Calculated properties

ordered Mg₀.₅Zn₀.₅S₀.₅Se₀.₅ (Pmm2) by PBEsol => maximum distance from Se to its first-shell neighbors 2.538 Å
antifluorite Li2Se (Fm-3m) by PBEsol on HSE06 bands with spin–orbit coupling => one-third of the trace of the electron mobility tensor at 300 K 118.0 cm²/Vs, electron mobility along the stress direction at 300 K 118.0 cm²/Vs, average electron mobility perpendicular to the stress at 300 K 118.0 cm²/Vs, orientation-averaged mobility of holes at 300 K 29.01 cm²/Vs, hole mobility parallel to the applied stress at 300 K 29.01 cm²/Vs, μ_p (⊥ stress, avg., 300 K) 29.01 cm²/Vs
fcc Ir (Fm-3m), +3.6% uniaxial strain along [001], other dimensions held by PET-MAD-S 1.6 (machine-learned potential) => energy relative to the unstrained structure 26.18 meV atom⁻¹, uniaxial normal stress (compression negative) 16.30 GPa
Zr₂NbCN₂ (I4mm) by PBEsol (remark: without LO-TO splitting) => top zone-centre optical mode 605 cm^-1
ZnBeS₂ (P3m1) by rSCAN => hole eff. mass (directional harmonic avg.) 0.574 mₑ
rock-salt ScSe (Fm-3m) by LDA => V/N 19 Å³ per atom; vs lab value: volume = 20.09 Å³/atom (diffraction)
HfTiSi (F-43m) by LDA => net magnetization 0.4 μ_B/atom
ScAlN2 (P-4m2) by PET-OMAD-S (machine-learned potential) => V/N 12 Å³ per atom
B1 titanium carbide, under biaxial strain of +2.4% in the (001) plane, other dimensions fixed by r²SCAN => average DOS within approximately ±0.2 eV of the Fermi level 0.133 states/eV per atom, isotropically averaged Drude plasma energy 3.706 eV, ħω_p,ab 3.706 eV, c-axis unscreened plasma energy 3.707 eV, orientation-averaged ρλ product 24.51 10⁻¹⁶ Ω m², product of resistivity and electron mean free path in the ab plane 24.80 10⁻¹⁶ Ω m²
Pt₂Y (Fd3̄m) by PBEsol => average DOS within approximately ±0.2 eV of the Fermi level 0.550 states/eV per atom, isotropically averaged Drude plasma energy 3.708 eV, orientation-averaged ρλ product 17.02 10⁻¹⁶ Ω m²
zinc-blende boron phosphide, uniaxial [111] strain of +1%, laterally clamped by PBEsol => mean nearest-neighbor separation 1.962 Å, shortest B nearest-neighbour distance 1.962 Å, maximum distance from B to its first-shell neighbors 1.973 Å
OsAs₂ (Pnnm), keeping the FeAs₂ lattice by PBE => CBM effective mass 0.59 mₑ
InAg₃ (Pmm2) by LDA => lowest zone-center optical phonon frequency (negative if imaginary) 62.72 cm^-1
VNbTi₂N₄ (Cmmm) by PBEsol => compression modulus 317 GPa
ordered Sr₀.₇₅Ca₀.₂₅O (Pm3̄m) by TPSS => ΔE_mix vs. Fm3̄m SrO and Fm3̄m CaO 36.27 meV atom⁻¹
AlB2-type zirconium diboride (P6/mmm) by r²SCAN => average DOS within approximately ±0.2 eV of the Fermi level 0.095 states/eV per atom, isotropically averaged Drude plasma energy 4.512 eV, ħω_p,ab 4.562 eV, c-axis unscreened plasma energy 4.410 eV, orientation-averaged ρλ product 23.15 10⁻¹⁶ Ω m², product of resistivity and electron mean free path in the ab plane 22.58 10⁻¹⁶ Ω m²
SnAuLi (P6₃/mmc) by LDA => average DOS within approximately ±0.2 eV of the Fermi level 0.275 states/eV per atom
KBiS2 (R-3m), on the lattice of TlBiS2 by GLLB-SC => CBM effective mass 0.31 mₑ
zinc-blende CdSe (F-43m), +1.6% biaxial strain in the (111) plane by LDA => CBM effective mass 0.05 mₑ; vs lab value: CdSe (F-43m): electron mass = 0.119 m_e (film, doped, 10.5 nm, 4.2 K, cyclotron resonance)
AlBaGeH (P3m1), at a pressure of 8 GPa by PBE+D3(BJ) (remark: without LO-TO splitting) => top zone-centre optical mode 1268 cm^-1; vs lab value: AlBaGeH (P3m1) at ambient pressure: highest zone-centre phonon = 1250 cm⁻¹ (powder, infrared and inelastic neutron scattering)
ordered Mg₀.₅Zn₀.₅O (P3m1), under biaxial strain of +1% in the (0001) plane by PBE+rVV10L+U => theoretical direct band gap 2.217 eV; vs lab value: Mg0.5Zn0.5O (alloy, P63mc): band gap = 4.5 eV (film)
Sn₃Y (Pm3̄m), keeping the YIn₃ lattice by r²SCAN (remark: without LO-TO splitting) => top zone-centre optical mode 163 cm^-1
InBN₂ (P4̄m2) by B3LYP => theoretical band gap E_g 2.5 eV
Ge5Si (I-4m2) by PBEsol => a 3.979 Å, length of lattice vector c 16.87 Å, density 4.863 g/cc, mean nearest-neighbor separation 2.429 Å